DFT results

vdW-DF-cx run on matlockite-type BaClF finished: isotropic shear modulus = 21.2 GPa, isotropic Young's modulus = 55.4 GPa, effective isotropic Poisson ratio = 0.305, elastic modulus C11 = 76.8 GPa, elastic modulus C12 = 27.2 GPa, elastic modulus C13 = 37.3 GPa [experimental value: C11 71.9 GPa (sound velocities), C12 28.2 GPa (sound velocities), C13 31.9 GPa (sound velocities)]